| Formula | Space group | System | Method | Bulk modulus K [GPa] | expt. |
|---|---|---|---|---|---|
| TaC | P-6m2 | on the lattice of MoC | MACE-MPA-0 (machine-learned potential) | 564 | unstrained TaC (Fm-3m): bulk modulus 344 GPa (room-temperature experiment of Brown et al. 1966) |
| hexagonal In₂ScGaO₆ | P6̄m2 | fixed In₂ScAlO₆ cell | r²SCAN | 203 | - |
| hexagonal BaSe | P6₃/mmc | at 0.5 GPa, starting from the wurtzite structure | r²SCAN | 32 | BaSe (Fm-3m) at ambient pressure: bulk modulus 43.4 GPa |
| hexagonal LaPd₅ | P6/mmm | - | GGA-PBEsol | 150 | - |